DFT results

Within PBEsol+U, BeMg4Se2Te3 (Imm2, No. 44) (remark: doubtful) is found to have a hole mass (harmonic mean over directions) of 0.478 m_e. Within HSEsol, Na3MnH6 (R-3) (-3.6% biaxial strain in the (11-20) plane) is found to have a volume of 10.0 Å³/atom. Within evGW0@PBEsol, Al2BaSiSe6 (P1, No. 1) (+2.4% equibiaxial strain in (010), other strain components zero) is found to have a calculated smallest direct gap of 3.991 eV. Within HSE06, PbSr4Te4Se (Cm, No. 8) (remark: doubtful: it includes the strain energy of another functional's geometry) is found to have an energy of mixing from Sr4PbSe5 and Sr4PbTe5 in the I4/m structure of 11.72 meV/atom. SnInRu2 (P4/mmm, No. 123) was studied in r2SCAN, where its density equals 11.07 g/cm³, its mean distance to the nearest neighbour equals 2.769 Å, its lattice constant a equals 4.520 Å, its lattice constant c equals 3.199 Å and its mean distance from the Ru site to its 12 nearest neighbours equals 2.911 Å. SnAuZr3Hf3 (R3, No. 146) was studied in PBEsol, where its volume equals 20.5 Å³/atom. Within r²SCAN+D3(BJ), AlZn2CuS4 (I-42m, No. 121) is found to have a mean electron mass of 0.22 m_e. ordered Ga0.75Al0.25P0.5As0.5 (R3m, No. 160) ((11-20) biaxial strain, ε = +3%) was studied in BLYP, where its calculated smallest direct gap equals 0.530 eV. MgAs2O4 (C2/m, No. 12) was studied in r2SCAN, where its density equals 3.755 g/cm³, its mean distance to the nearest neighbour equals 1.836 Å, its lattice constant b equals 3.019 Å, its β of the conventional cell equals 113.8 ° and its mean distance from As to its 3 nearest neighbours equals 1.852 Å. Within PBEsol, Pd5ZnP (P4/mmm) is found to have a density of states within about 0.2 eV of the Fermi level of 0.415 states/eV per atom. Within PBEsol, Sc2SbTe (R-3m, No. 166) is found to have a lowest optical phonon at the zone centre (negative if imaginary) of 119.9 cm⁻¹, a resistivity from phonons at 300 K (in the basal plane) of 23.06 μΩ cm, a resistivity from phonons at 300 K (along c) of 25.14 μΩ cm, an electron-phonon coupling constant λ of 0.293 and an electrons' mean free path at 300 K of 6.965 nm. Within r2SCAN, InCuNi (F-43m, No. 216) (constrained to the NiAuIn lattice) is found to have a density of states within about 0.2 eV of the Fermi level of 0.535 states/eV per atom, a mean Fermi velocity of 6.965 10⁵ m/s, a largest spin moment on one atom of 0.000 μB, a Drude plasma energy (mean over directions) of 6.515 eV and a resistivity times mean free path, ρλ (mean over directions) of 8.777 10⁻¹⁶ Ω m². Within r2SCAN, La3ScS4 (Cmmm) is found to have a density of states within about 0.2 eV of the Fermi level of 0.530 states/eV per atom. AuCuRuV (Pmmm, No. 47) was studied in PBEsol+DMFT, where its largest lasting moment of a d shell in the paramagnet equals 0.816 μB, its largest instantaneous moment of a d shell equals 2.035 μB and its mass enhancement of the quasiparticles equals 1.663. Within LDA, FeNbTi (Imma, No. 74) (remark: doubtful: it includes the strain energy of another functional's geometry) is found to have an energy of formation of -0.10 eV/atom. InMgF3 (Pm-3m) was studied in LDA (remark: without LO-TO splitting), where its top optical phonon equals 442 cm-1. Within PET-OMat-S+D3(BJ) (machine-learned potential), ordered Rb0.5K2.5P (P3m1, No. 156) ((0001) biaxial strain, ε = -0.75%) is found to have a volume of 34.3 Å³/atom. Within GFN1-xTB (tight binding), Al3In3P5N (P3m1, No. 156) is found to have a volume of 22.3 Å³/atom. CaLaCuGa (F-43m) was studied in PET-OMat-S (machine-learned potential) (remark: without LO-TO splitting), where its top optical phonon equals 173 cm-1. Within r2SCAN, In3Ga2AlN6 (Pmm2) is found to have a lowest optical phonon at the zone centre (negative if imaginary) of 78.33 cm⁻¹, a mean lattice thermal conductivity at 300 K of 63.72 W/(m K) and a mean lattice thermal conductivity at 300 K with a single isotope of each element of 65.98 W/(m K). Ta3As5 (Cmcm, No. 63) was studied in HSE06, where its energy of formation equals -0.19 eV/atom. Within rVV10, ordered Ca2Ta0.5Nb0.5N3 (C2, No. 5) is found to have an energy of formation of -1.35 eV/atom. Ni2AuCu3 (P4/mmm) was studied in MACE-MPA-0 (machine-learned potential), where its energy of formation equals 0.05 eV/atom. Within r2SCAN, Fe2Al3Ga (C2) (+1% biaxial strain in the (001) plane, other dimensions held) (remark: without LO-TO splitting) is found to have a top optical phonon of 484 cm-1. Within rVV10, TaPt2Se4STe (Cm) is found to have a volume of 23.1 Å³/atom. Within PET-OMat-S+D3(BJ) (machine-learned potential), B6SbP5 (P31m) is found to have a bulk modulus of 153 GPa. CeFeGe3 (I4mm) was studied in r2SCAN, where its lattice constant a equals 4.261 Å, its lattice constant c equals 9.888 Å, its density equals 7.654 g/cm³, its mean distance to the nearest neighbour equals 2.432 Å, its shortest distance from Ge to its first shell of neighbours equals 2.240 Å and its longest distance from Ge to its first shell of neighbours equals 2.311 Å. When it is measured, a = 4.332, c = 9.955 Å. Ga2CoNb (P4/mmm, No. 123) (constrained to the VCoGa2 lattice) was studied in PBEsol+DMFT, where its largest lasting moment of a d shell in the paramagnet equals 0.235 μB, its largest instantaneous moment of a d shell equals 1.699 μB and its mass enhancement of the quasiparticles equals 1.396. Within PET-OMat-S (machine-learned potential), NbLuSi (P4/nmm, No. 129) is found to have a lowest optical phonon at the zone centre (negative if imaginary) of 89.36 cm⁻¹. ZnFr2F5 (P4/mmm, No. 123) was studied in r²SCAN+SOC (remark: doubtful: the average over energy may be far from the value at the Fermi level itself, and can even change the other way), where its density of states within about 0.2 eV of the Fermi level equals 0.886 states/eV per atom. Sc3Bi2Se (Immm) (on the lattice of Sc3Sb2Se) was studied in HSE06, where its lowest optical phonon at the zone centre (negative if imaginary) equals 48.73 cm⁻¹. ordered Sc0.5Ga0.25Al0.25N (I-4, No. 82) ((001) biaxial strain, ε = +1.6%) was studied in MACE-MPA-0 (machine-learned potential), where its volume equals 12.9 Å³/atom.